DFT results

Cu2WS4 in P-42m | r2SCAN+D4 | V/N: 21.7 Å3/atom
zincblende MnS | r2SCAN+rVV10 | V/N: 21.0 Å3/atom [measured: volume 21.95 Å³/atom (diffraction)]
CdHfF6 in R-3 | DFT-r2SCAN | V/N: 17.1 Å3/atom
MgTe3 in Im-3m | DFT-r2SCAN | V/N: 29.8 Å3/atom
RaBaBi in I4/mmm | r2SCAN+rVV10 | V/N: 46.6 Å3/atom
Li3Pd3InGe5 in Pbam | DFT-r2SCAN | V/N: 16.3 Å3/atom
RhAsO4 in I41md | DFT-r2SCAN | V/N: 10.0 Å3/atom
BaHg2CdZn in P4/nmm | DFT-r2SCAN | V/N: 26.8 Å3/atom
Hg2SnCl6 in R-3 | r2SCAN+rVV10 | V/N: 26.6 Å3/atom
LiWO2N in Cc | r2SCAN+rVV10 | V/N: 10.5 Å3/atom
BiGaO3 in Pmc21 | DFT-r2SCAN | V/N: 12.9 Å3/atom
trirutile-type Li2GeF6 | DFT-r2SCAN | V/N: 10.2 Å3/atom [measured: Li2GeF6 (P321): volume 10.48 Å³/atom (diffraction)]